PBE gives a Ge dopant on an In site (site 1 of 2) in InGa2N3 (P3m1) (1 in every 6 substituted) a calculated widest DOS gap near the Fermi level EF of 0.798 eV and a calculated ε(lowest unoccupied) − ε(highest occupied) of 0.000 eV.
Measurements on WSSe (P3m1) find an optical gap of 1.89 eV (film, 1 layer, 4 K, reflectance contrast and photoluminescence). r²SCAN+D3(BJ) predicts that an As dopant on a S site (site 2 of 4) in WSSe (P3m1) (1 in every 12 substituted) has a calculated widest DOS gap near the Fermi level EF of 0.620 eV and a calculated ε(lowest unoccupied) − ε(highest occupied) of 0.000 eV.
Experiment gives undoped PbTe (rock salt, Fm-3m) a band gap of 0.19 eV (4 K, earlier experiment). AM05 gives a Cu dopant on a Pb site in rocksalt lead telluride (Fm-3m) (1 in every 16 substituted) a calculated widest DOS gap near the Fermi level EF of 0.709 eV and a calculated ε(lowest unoccupied) − ε(highest occupied) of 0.000 eV.
PBE gives a neutral Al vacancy in Sc3AlN4 (R-3m) (32-atom cell) (remark: doubtful: the moment doesn't fit the electron count, so bands are partly filled on this k-mesh) a calculated widest DOS gap near the Fermi level EF of 0.428 eV and a calculated ε(lowest unoccupied) − ε(highest occupied) of 0.000 eV.